Simulation summary

Compound & Space group & System & Functional & Cell volume per atom [Å³/atom] & lab value \\
\hline
LiC & P63/mmc & - & PET-OMat-S (machine-learned potential) & 11.4 & LiC (Immm): volume 11.99 Å³/atom (diffraction) \\
CaF2-type PtAl2 & - & - & DFT (PBE) & 17.5 & volume 17.20 Å³/atom (diffraction) \\
BaMoS3 & P6_3/mmc & (11-20)-plane biaxial strain: -0.8% & DFT (PBEsol) & 21.8 & - \\
ZnSiN2 & P3m1 & - & DFT (PBEsol) & 10.5 & - \\
AgMg4As3 & P-6m2 & - & revPBE & 23.7 & - \\
CdZnSe2 & R3m & (0001)-plane biaxial strain: +1.5% & SevenNet-l3i5 (machine-learned potential) & 27.2 & - \\
AgCu5Cl6 & P3m1 & +1.5% axial strain in the [11-20] direction & DFT-LDA & 18.6 & - \\
InLiO & P4/mmm & 10 GPa & DFT-LDA & 11.6 & - \\
Mg2Co3Ni3C2 & P-4m2 & - & MACE-MPA-0 (machine-learned potential) & 10.9 & - \\
In2AlGaSb4 & R3m & - & PET-OMat-S (machine-learned potential) & 33.3 & - \\
SnSiO4 & P-42_1m & - & DFT (PBEsol) & 9.9 & - \\
HfTiSiGe & Pmm2 & 4 GPa & DFT (PBE) & 16.4 & - \\